Q: What does RPBE give for NbS2Cl2 (C2/m, No. 12) (remark: it relaxed far from the starting structure)?
A: The cell volume per atom is 29.5 Å3/atom.
Experiment gives it a volume of 21.90 Å³/atom (diffraction).

Task: estimate the rev-vdW-DF2 result for 1T-titanium(IV) sulfide.
Answer: E_form -1.40 eV/atom
Experiment gives it a formation enthalpy of -407.1 kJ/mol (A (low-temperature solid), 298 K).

Task: estimate the PBE+D3 result for hauerite (manganese disulfide) (Pa-3, No. 205).
Answer: Mn spin moment 1.02 Bohr magnetons
As measured, it has an ordered moment of 5 μB (pyrite, for Mn).

Task: estimate the vdW-DF2 result for PrNi5 (P6/mmm).
Answer: cell length a 5.128 angstrom and c lattice constant 4.079 angstrom
Experiment gives it a = 4.971, c = 3.972 Å (diffraction).

Task: estimate the r2SCAN+rVV10 result for anosovite-type tantalum(V) nitride.
Answer: computed minimum direct band gap 1.83 eV

Q: What does HSEsol give for alpha-phosphorus sesquisulfide (Pnma, No. 62)?
A: The computed band-gap energy is 3.41 eV.

Task: estimate the r2SCAN+rVV10, Reuss's bound, as under hydrostatic pressure result for brucite magnesium dihydroxide.
Answer: bulk modulus B 55 GPa
In experiments on it, the bulk modulus is 46 GPa (Brillouin scattering).

Task: estimate the r2SCAN+D4 result for uranium monoxide (Fm-3m, No. 225).
Answer: U spin moment 1.68 Bohr magnetons

Task: estimate the SCAN result for CsHoZnTe3 (Cmcm, No. 63).
Answer: cell length a 4.380 angstrom, unit-cell edge length b 17.042 angstrom and c lattice constant 11.604 angstrom
Measurements on CsHoZnTe3 (Cmcm) find a = 4.376, b = 16.721, c = 11.582 Å (153 K, diffraction, on the paper's own axes).

Q: What does r²SCAN give for LiSrBO3 (P21/c)?
A: The cell length a is 6.496 angstrom, the unit-cell edge length b is 6.692 angstrom, the c lattice constant is 7.706 angstrom and the lattice parameter β is 122.88 °.
In the lab, it shows a = 6.476, b = 6.684 Å (diffraction, on the paper's own axes).

Task: estimate the GGA-PBE result for orthorhombic perovskite terbium orthoferrite.
Answer: static dielectric constant ε0 53.2
As measured, TbFeO3 (Pnma) has a static permittivity of 20.5 (orthorhombic perovskite, single crystal, along a, 300 K, infrared reflectivity fit).

Task: estimate the rev-vdW-DF2 result for tetragonal thallium monoselenide.
Answer: E_form -0.26 eV/atom
Experiment gives TlSe (I4/mcm) a formation enthalpy of -61 kJ/mol (α, 298.15 K, electrochemical cell).

Task: estimate the GGA-PBE result for alpha-vanadium(V) oxide (Pmmn, No. 59).
Answer: cell length a 3.566 angstrom, unit-cell edge length b 11.506 angstrom and c lattice constant 4.902 angstrom
As measured, it has a = 3.564, b = 11.512, c = 4.368 Å (292 K, diffraction, on the paper's own axes).

Task: estimate the PBE+U result for mullite-type BiMn2O5.
Answer: Mn spin moment 3.40 Bohr magnetons

Q: What does PBE0 give for Ba2CuTeO6 (C2/m, No. 12) (remark: the highest polar mode's)?
A: The transverse optical phonon frequency at the Γ point is 733 cm⁻¹.

Task: estimate the r2SCAN0 result for orthorhombic cesium lead tribromide (Pnma, No. 62).
Answer: E_form -1.55 eV/atom